Calculated properties

Q: What does PBE give for Cu (copper)?
A: The density of electronic states g(E) within roughly 0.2 eV on either side of the Fermi level is 0.305 states/eV per atom, the mean Fermi velocity ⟨vF⟩ is 10.90 10⁵ m/s, the G_VRH is 50.16 GPa, the Hill-averaged Young's modulus is 134.2 GPa, the elastic stiffness coefficient c11 is 172.6 GPa and the elastic stiffness coefficient c12 is 120.8 GPa.
In experiments on it, the shear modulus is 45 GPa (291 K), the Young's modulus is 117 GPa (hard temper), the C11 is 168.4 GPa (cubic, single crystal, 298 K) and the C12 is 122 GPa.

Task: estimate the PBE result for FeB-type titanium monosilicide [No. 62] (+3% uniaxial strain along [010], other dimensions held) (remark: without LO-TO splitting).
Answer: top zone-centre optical mode 416 1/cm

Task: estimate the HSEsol result for cubic perovskite barium ruthenate.
Answer: total magnetic moment per atom 0.40 μB/atom
When it is measured, the saturation moment per atom is 0.16 μB (3C cubic perovskite).

Q: What does PBEsol give for a sheet of S1 Te1 Ti1 (+1.5% uniaxial strain in its plane, at right angles to a shortest lattice vector, other dimensions held)?
A: The density of electronic states g(E) within roughly 0.2 eV on either side of the Fermi level is 0.297 states/eV per atom, the strain energy per atom is 1.110 meV/atom and the uniaxial stress (tension positive) is 0.924 N/m.

Q: What does SevenNet-0 (machine-learned potential) give for Cd2HfSiN4 [Pc]?
A: The G_VRH is 49.08 GPa, the Hill-averaged Young's modulus is 130.9 GPa, the Poisson's ratio (Hill) is 0.333, the polycrystalline longitudinal sound velocity is 5.227 km s⁻¹, the polycrystalline shear wave velocity is 2.613 km s⁻¹ and the elastic-constant Debye temperature TD is 361.5 K.

Task: estimate the rev-vdW-DF2 result for trigonal Hf1 S1 Se1 [No. 164].
Answer: volume 23.4 Å^3/atom

Task: estimate the PBE result for tetragonal ordered Sc₀.₅Al₀.₅YN₂ [No. 99] (remark: doubtful: the gap is so narrow that the bands may be inverted).
Answer: reciprocal of the direction-averaged inverse hole effective mass 0.401 m₀

Q: What does PBE+U+D3(BJ) give for RbCuH2O2 [C2] (remark: doubtful)?
A: The reciprocal of the direction-averaged inverse hole effective mass is 3.140 m₀.

Q: What does GFN1-xTB (tight binding) give for hexagonal ordered Si₀.₅Ge₀.₅ [No. 194]?
A: The density of electronic states g(E) within roughly 0.2 eV on either side of the Fermi level is 0.463 states/eV per atom, the mean Fermi velocity ⟨vF⟩ is 6.431 10⁵ m/s, the G_VRH is 33.81 GPa, the Hill-averaged Young's modulus is 91.55 GPa and the total energy with respect to the Cm structure is 382.7 meV/atom.

Task: estimate the PBE result for orthorhombic Al5 Ge5 V2 [No. 63].
Answer: maximum spin magnetic moment on a single atom 0.000 μB

Task: estimate the BLYP result for monoclinic ordered Hf₀.₅Zr₀.₅O₂ [No. 7] (-3% biaxial strain in the (001) plane) (remark: doubtful).
Answer: reciprocal of the direction-averaged inverse hole effective mass 1.681 m₀

Task: estimate the PBEsol result for CsLiTa2O6 [R32] (on the lattice of RbLiTa2O6).
Answer: average nearest-neighbour interatomic distance 2.109 Å and mean bond length between the Cs site and its 12 nearest neighbours 2.807 Å

Task: estimate the PBEsol result for monoclinic ordered HgS₀.₂₅Se₀.₇₅ [No. 6].
Answer: volume 28.1 Å^3/atom

Task: estimate the PBE result for orthorhombic Cl2 Cu2 P2 Si1 [No. 42].
Answer: formation enthalpy -0.25 eV per atom

Q: What does PET-OMat-S (machine-learned potential) give for orthorhombic In2 P2 Pb1 [No. 63] (+1.6% uniaxial strain along [100])?
A: The volume is 26.0 Å^3/atom.

Q: What does PBE give for tetragonal Mg1 O4 Sn1 Zn2 [No. 111] (at 8 GPa) (remark: without LO-TO splitting)?
A: The top zone-centre optical mode is 504 1/cm.